Calculated properties

crystal; symmetry; system; lab value; method; remark; result
tetragonal Ca2ScAg3; P4/mmm; -; -; DFT-PBEsol; -; DOS within ~0.4 eV of EF 0.729 states/eV per atom
hexagonal YCu3Ga2 (10-10); P63/mmc; 10.6-Å-thick slab; -; DFT (r2SCAN); -; γ_surf 1.65 J/m^2
tetragonal Na3CrO4 (100); I-42m; 10.0-Å-thick slab; -; DFT (r2SCAN); -; "avg. NN distance rNN 1.912 Å; film thickness t from the outermost nuclear positions 9.009 Å; closest atom–atom distance 1.660 Å"
VNi2Al; P4/mmm; Pd substituting for Ni, 1 in 16; -; hybrid DFT (HSE06); -; DOS within ~0.4 eV of EF 0.603 states/eV per atom
tetragonal Au7AgGa2Sb2; I4/mmm; neutral v_Au defect (12-fold site), 24-atom simulation cell, with respect to the elemental phases; -; PET-OMAD-S (machine-learned potential); -; E_f 0.64 eV
cubic MnRh2Al (110); Fm-3m; 6.3-Å-thick slab; -; DFT (r2SCAN); doubtful; near-EF spin polarization 47.29 %
PtGeS; Pca21; (100) surface, 11.7 Å film; -; DFT (r2SCAN); -; valence band maximum below the vacuum level 5.09 eV
cubic Mn2CoAl; F-43m; Li_Co defect, 1/8 substitution; -; DFT-PBEsol; doubtful; "total spin magnetic moment of the cell 14 Bohr magnetons; maximum site-projected spin moment 2.410 Bohr magnetons"
tetragonal MgIn2Ga; I-4m2; -; -; DFT (r2SCAN); -; "lattice parameter a 4.419 Å; unit-cell edge length c 9.124 Å; crystal density 6.032 g cm⁻³; avg. NN distance rNN 3.125 Å; closest atom–atom distance 3.125 Å"
tetragonal RhAl3; P42/mnm; Fe_Rh defect, 1/8 substitution; -; PET-OMat-S (machine-learned potential); -; ΔE_sub 0.86 eV
monoclinic AuPS2; Pm; two-dimensional structure, layer count 1; -; HSE06+D3; -; calculated band gap 1.70 eV
tetragonal Ni2ZrGe2 (100); I4/mmm; 3.8-Å-thick slab; -; HSE12s; -; DOS within ~0.2 eV of EF 0.449 states/eV per atom
ilmenite-type magnesium metagermanate; -; Au_Ge defect, 1/14 substitution; undoped MgGeO3 (Pbca): optical gap 5.68 eV (polycrystal, 295 K, diffuse reflectance); hybrid DFT (HSE06); doubtful; calculated max. energy gap near EF 2.249 eV
Sn2Si2Ge3; P1; neutral Si vacancy (site 2 of 4), 42-atom cell, from the pure elements; -; DFT-PBEsol; doubtful; E_f 1.24 eV
B11 TiAg; P4/nmm; -; -; AM05; -; DOS within ~0.4 eV of EF 0.590 states/eV per atom
SrLaFeSnO6; Pc; Mn substituting for Fe, 1 in 4; -; AM05; "not the ground state; doubtful: the moment doesn't fit the electron count, so bands are partly filled on this k-mesh"; "total spin magnetic moment of the cell 18.64 Bohr magnetons; maximum site-projected spin moment 3.873 Bohr magnetons"
hexagonal HfNb2WN4 (11-20); P-6m2; 5.9-Å-thick slab; -; DFT-PBEsol; -; γ_surf 2.40 J/m^2
Fe3Ni; R-3m; (0001) surface, 4.0 Å film; -; DFT (r2SCAN); -; vacuum work function 3.80 eV
Ru2CuAl3; Cmmm; -; -; DFT (LDA); -; DOS within ~0.2 eV of EF 0.323 states/eV per atom
Mg4Nb4Fe3RuNi4; P-43m; -; -; DFT-PBEsol; -; cell volume per atom 13.7 Å³/atom
trigonal HfTiP; P31m; Sc_Hf defect, 1/9 substitution; -; DFT (r2SCAN); -; ΔE_sub -0.27 eV
molybdic oxide-II; -; Sn_Mo defect, 1/8 substitution; -; vdW-DF; -; "total spin magnetic moment of the cell 2 Bohr magnetons; maximum site-projected spin moment 0.910 Bohr magnetons"
HfNb2Cr2N5; R3m; -; -; DFT-PBEsol; -; "DOS within ~0.4 eV of EF 0.412 states/eV per atom; near-EF spin polarization -16.45 %; maximum site-projected spin moment 2.006 Bohr magnetons"
monoclinic Ca4Mg2As2BiSb; Cm; -; -; DFT-PBEsol; -; conduction-band effective mass 0.29 m₀
cubic SrGeF6 (strontium hexafluorogermanate); Fm-3m; (110) slab, 8.9-Å-thick slab; -; DFT (r2SCAN); -; calculated band gap 5.56 eV
Zr2V3Pt; P63/mmc; (10-10) surface, 4.4 Å film; -; hybrid DFT (HSE06); -; vacuum work function 3.39 eV
tetragonal Ti3MnPd4; P4/mmm; -; -; PET-OMat-S (machine-learned potential); -; K0 156 GPa
tetragonal Y2NbVSe8; I-4; -; -; vdW-DF; -; ΔHf -1.08 eV atom⁻¹
orthorhombic AgNi2GaF8; Cmmm; -; -; r²SCAN+rVV10; -; conduction-band effective mass 1.66 m₀
rhombohedral Pb8S3SeTe4; R-3m; neutral Li_i defect, 32-atom simulation cell, with respect to the elemental phases; -; DFT (LDA); doubtful: it includes the strain energy of another functional's geometry; E_f -0.81 eV
orthorhombic Sr2Pt2Sb3As; Amm2; -; -; BEEF-vdW; doubtful: it includes the strain energy of another functional's geometry; ΔHf -0.72 eV atom⁻¹
tetragonal NaBaAgSnSe4 (100); I-4; 7.4-Å-thick slab; -; mBEEF; -; valence band maximum below the vacuum level 5.83 eV